First-principles data

RaPdF4 (P42/mmc)
functional: r2SCAN+rVV10
volume: 21 Å³/atom

LiNiFe2O4 (I-4m2)
functional: r2SCAN meta-GGA
remark: the magnetic order is undecided
largest atomic moment: 3.71 μB
magnetisation: 0.00 T
size of the spin polarisation at Fermi level: 0.0 %

Y3Sc3FePd2 (P-62m)
functional: DFT (PBE)
volume: 22 Å³/atom

caesium chromium tribromide (CsCrBr3) (C2/m)
functional: r2SCAN+rVV10
volume: 31 Å³/atom
experimental value: CsCrBr3 (P63mc): volume 32.44 Å³/atom (diffraction)

Be3(AsO4)2·2H2O (C2/c)
functional: r2SCAN+rVV10
formation energy: -1.8 eV/atom

EuSnBi (I4_1/amd)
functional: r2SCAN+rVV10
shear modulus: 17 GPa
Young's modulus: 46 GPa

lutetium(III) sulfide (Lu2S3) (Pnma)
functional: HSE06 hybrid DFT
volume: 20 Å³/atom

Cr2Nb4O13 (C2/m)
functional: r2SCAN+U
density: 4.55 g/cm³
energy above competing phases: 39 meV/atom

Fe2Ni3Pt3 (Pmmm)
functional: r2SCAN meta-GGA
volume: 13 Å³/atom

Cs2Zn3S4 (C222)
functional: r2SCAN+rVV10
magnetic moment: 0.0 μB/atom

BaFe2O3 (Imm2)
functional: r2SCAN+U
largest atomic moment: 3.29 μB
magnetisation: 0.00 T
lead of parallel spins over the best other order: -61.8 meV per magnetic atom

MgBeSe2 (I-42d)
functional: r2SCAN meta-GGA
volume: 21 Å³/atom